Calculated properties

(0 0 1)-oriented CaLa2Zn surface (Immm, no. 71), film 12.3 angstroms in thickness; HSE03; calculated energy band gap 0.00 eV
Si6CGe5 (Pm, no. 6), V_Ge^0 defect (site 5 of 5), 24-atom cell, chemical potentials of the pure elements; HSE06 (remark: doubtful: it includes the strain energy of another functional's geometry); E_f 2.73 eV
MgTa2O6 (P42/mnm, no. 136), Zr_Ta defect, substitution level 1/8; LDA (remark: doubtful: it includes the strain energy of another functional's geometry); substitution energy E_sub 1.12 eV
(1 0 1)-oriented Ti5Rh4Pd surface (P4/mmm, no. 123), film 11.5 angstroms in thickness; HISS; vacuum work function 3.58 eV
RuRhAl2 (Fm-3m), (110) surface, 6.3 Å film; HSEsol; vacuum work function 4.79 eV
LiLuPdGe (F-43m), Zr substituting for Lu, 1 in 8; HSE06 (remark: doubtful: it includes the strain energy of another functional's geometry); substitution energy E_sub 0.97 eV
Zr3TiCo2Ge2 (Pm); PBEsol; atomic volume 16.5 Å³ per atom
Rh4Ni3Sn (I4/mmm); PBEsol+DMFT; largest local d moment surviving at long times in the paramagnet 0.252 μB; largest instantaneous d-electron local moment 1.229 μB; effective mass enhancement 1.488
Bi3InSe6 (Cmc21, no. 36), Ga_In defect, substitution level 1/4; r²SCAN; a-axis length 11.57 Å; b lattice parameter 14.40 Å; c lattice constant 6.975 Å; doped-site bond distance d_avg, averaged over the 4 nearest neighbours 2.422 Å; change in average atomic volume -0.095 %
(1 1 0)-oriented Ti3Cu2Ga surface (P4/mmm, no. 123), film 3.9 angstroms in thickness; r²SCAN; DOS within ~0.2 eV of EF 1.392 states/eV per atom
NbRu2Al (P4/mmm), (110) surface, 8.7 Å film; PBEsol; surface energy 2.51 J/m^2
RhAsP (P21, no. 4); PBEsol (remark: doubtful); electron band mass 1.18 m_e
(0001)-oriented trigonal Te surface, film 11.9 angstroms in thickness; MS2; ionization potential (IP) 5.26 eV; vs experiment: Te (P3121): ionisation energy 4.9 eV (photoemission threshold)
RbFeS2 (C2/m), Te substituting for S (2-fold site), 1 in 20; PBEsol; M_tot per cell 0.000 μB; maximum local spin moment 2.481 μB
LaRu2In2B (P4/mmm, no. 123), V_Ru^0 defect, 24-atom cell, chemical potentials of the pure elements; r2SCAN+D3(BJ)+SOC (remark: doubtful: it includes the strain energy of another functional's geometry); E_f 1.92 eV
(10-10)-oriented D019 Ni3Sn surface, film 13.6 angstroms in thickness; WC; vacuum work function 4.39 eV
Mg2Zn4InGa3O12 (Pm, no. 6); HSE06@PBE; calculated energy band gap 2.65 eV
(1 0 0)-oriented Hf5N4 surface (I4/m, no. 87), film 7.1 angstroms in thickness; BEEF-vdW; DOS within ~0.2 eV of EF 0.524 states/eV per atom
Mo8AlCdGe2C4 (Imm2, no. 44); HSE06; DOS within ~0.4 eV of EF 0.403 states/eV per atom
Ni2Cu (C2/c), (010) surface, 8.6 Å film; r²SCAN; DOS within ~0.2 eV of EF 1.143 states/eV per atom; degree of spin polarisation around EF -71.03 %; maximum local spin moment 0.828 μB
chalcopyrite CdGeP2; HSE06; atomic volume 22.5 Å³ per atom; vs experiment: volume 22.15 Å³/atom (diffraction)
(11-20)-oriented ordered Hg0.25Zn0.75S surface (P3m1, no. 156), film 3.9 angstroms in thickness; HISS (remark: doubtful: it includes the strain energy of another functional's geometry); surface energy 0.29 J/m^2
MgZn6Se7 (R3m, no. 160), V_Se^0 defect (site 6 of 7), 42-atom cell, chemical potentials of the pure elements; PET-OMat-S+D3(BJ) (machine-learned potential); E_f 3.49 eV
BaPtGaPbGe (Aem2, no. 39); LAK (remark: doubtful: it includes the strain energy of another functional's geometry); formation energy from the elements -0.57 eV per atom